First-principles data

Nb₅Cr (Cmmm) by r2SCAN-L (remark: doubtful: it includes the strain energy of another functional's geometry) => E_f 0.07 eV atom⁻¹
Sb₂Se₃ (Fdd2) by HSE06 hybrid DFT => E_f -0.18 eV atom⁻¹; vs experiment: Sb2Se3 (Pnma): formation enthalpy -127.9 kJ/mol (powder, 298.15 K, direct-synthesis block calorimetry)
LaScIn₂N₄ (Cmmm) by r2SCAN meta-GGA => E_f -0.78 eV atom⁻¹
SrCuBi (I4₁md) by DFT (PBEsol) => E_f -0.48 eV atom⁻¹
NaCsSeO₄ (I4̄) by MS-B86bl => E_f -1.33 eV atom⁻¹
HfNb₂TaC₄ (Pmmm) by r2SCAN+D3(BJ)-ATM => E_f -0.84 eV atom⁻¹
Zn8SnGe3O16 (Cm) by r2SCAN meta-GGA => E_f -1.67 eV atom⁻¹
ordered In₀.₈Al₀.₂As₀.₆Sb₀.₄ (R3m) by MACE-MPA-0 (machine-learned potential) => E_f -0.18 eV atom⁻¹
Ba₂PdH₄ (I4/mmm) by r2SCAN meta-GGA => E_f -0.62 eV atom⁻¹
RuCu2Al3 (P4/mmm) by MS1 => E_f -0.51 eV atom⁻¹
CdAl₂S₄ (R3̄m) by RPA@r2SCAN => E_f -1.21 eV atom⁻¹
CdSnSe (P3m1) by RPA@r2SCAN => E_f -0.20 eV atom⁻¹
ZrAuCuZn (F-43m) by rMS-RPBEl => E_f -0.41 eV atom⁻¹
NiGa₂Se₄ (I4̄) by r2SCAN meta-GGA (remark: doubtful: it includes the strain energy of another functional's geometry) => E_f -0.52 eV atom⁻¹
BaAu₂AgZn₂ (P3̄m1) by HSE06 hybrid DFT (remark: doubtful: it includes the strain energy of another functional's geometry) => E_f -0.40 eV atom⁻¹
V₅Cu (Cmmm) by MACE-MPA-0 (machine-learned potential) => E_f 0.08 eV atom⁻¹
Rb₂SeCl₄I₂ (I4/mmm) by r2SCAN+D4 (remark: doubtful: it includes the strain energy of another functional's geometry) => E_f -1.23 eV atom⁻¹
BaSrGaGe (Amm2) by r2SCAN+D3(BJ)-ATM+SOC => E_f -0.63 eV atom⁻¹
Na2HfF6 (P-62m) by DFT (PBEsol) => E_f -3.36 eV atom⁻¹
Pb₃SnO₆ (R3̄) by MACE-MPA-0 (machine-learned potential) => E_f -1.30 eV atom⁻¹
NaIn₃ (I4/mmm) by WC => E_f -0.10 eV atom⁻¹
TaNbCo4Al6 (I4/mmm) by DFT-LDA => E_f -0.55 eV atom⁻¹
Ni₂Al (Fd3̄m) by DFT (PBEsol) => E_f -0.29 eV atom⁻¹
Ba₂CoSbO₆ (Fm3̄m) by DFT (PBEsol) (remark: not the ground state) => E_f -1.97 eV atom⁻¹